Within CAM-B3LYP, ordered Na2Al0.5Ga0.5F5 (#12) (under +5.4% shear between [100] and [010]) is found to have a calculated smallest direct gap of 11.41 eV and a median energy of the optical transitions of 21.76 eV.
Within evGW@r2SCAN, C8H10N2 (P21/c) is found to have a calculated smallest direct gap of 10.62 eV.
Ca3SiO (Pnma) (-0.75% uniaxial strain along [100]) was studied in hybrid DFT (HSE06), where its calculated smallest direct gap equals 0.636 eV, its energy relative to the unstrained cell equals 0.499 meV/atom and its uniaxial stress, positive in tension equals -0.949 GPa. In the lab, unstrained Ca3SiO (Pnma) shows a band gap of 0.87 eV (powder, diffuse reflectance).
Within vdW-DF3-opt2, C6H4F8N2O6 (P-1) is found to have a calculated smallest direct gap of 4.342 eV.
Within PBE0, LiNbO3-type zinc metagermanate (#161) is found to have a calculated smallest direct gap of 4.328 eV and a median energy of the optical transitions of 12.67 eV.
BiRhTe (#198) (at 3 GPa) was studied in HSEsol, where its calculated smallest direct gap equals 0.657 eV.
Within GW (G0W0@HSE06), ordered CsHgBrI1.5Cl0.5 (#6) (ε = +1.6% along [001], all other strain components zero) (remark: doubtful: the cell may not be fully relaxed) is found to have a calculated smallest direct gap of 4.358 eV.
Within GLLB-SC, CI3F (#62) (at 6 GPa) is found to have a calculated smallest direct gap of 2.587 eV.
Within HSE06+D3, C2H4P4 (#9) (at 1.5 GPa) is found to have a calculated smallest direct gap of 2.273 eV.
α-carbon monoxide was studied in r2SCAN+D3(BJ), where its calculated smallest direct gap equals 6.440 eV.
Within DFT (LDA), InKI3 (#148) is found to have a calculated smallest direct gap of 0.971 eV.
Lu6TeO12 (#148) was studied in SOGGA11-X, where its calculated smallest direct gap equals 6.961 eV.
Within LAK, Ca5B3O9F (Cm) (+6.75% shear strain between [100] and [010]) is found to have a calculated smallest direct gap of 4.925 eV.
chalcopyrite CuBS2 (+1.6% isotropic strain within the (100) plane) was studied in mTASK, where its calculated smallest direct gap equals 2.547 eV. In experiments on unstrained CuBS2 (I-42d), the band gap is 3.61 eV (powder, UV-Vis diffuse reflectance).
Within rVV10, MgScAlTe4 (I-4) is found to have a calculated smallest direct gap of 1.625 eV.
Within DD-PBE0, C5FeO5 (#15) is found to have a calculated smallest direct gap of 6.934 eV.
TiZrThO6 (#8) (uniaxial [100] strain of +0.8%) was studied in DD-RSH-CAM+SOC, where its calculated smallest direct gap equals 6.491 eV.
Within LAK, C2H4N2Se2 (P21/c) is found to have a calculated smallest direct gap of 2.098 eV.
Within DD-PBE0, SnCs2Cl3Br (#107) (remark: doubtful: differences from other cells or methods may come from unequal k-meshes, smearings or other settings) is found to have a calculated smallest direct gap of 3.006 eV.
Within GW (G0W0@r2SCAN), ZrTe2O6 (#164) is found to have a calculated smallest direct gap of 5.435 eV.
Within TPSSh, carbon dioxide (#62) is found to have a calculated smallest direct gap of 8.115 eV.
Within hybrid DFT (HSE06), trirutile-type Bi2MgO6 is found to have a calculated smallest direct gap of 1.042 eV. In the lab, it shows a band gap of 1.8 eV (approximate, n-type conducting).
Within r2SCAN+rVV10, C3H20Cl2N2O5Pt (#2) is found to have a calculated smallest direct gap of 2.348 eV.
Within HSE06+D3(BJ), ordered Hf0.75Ti0.25SSe (#164) is found to have a calculated smallest direct gap of 0.800 eV.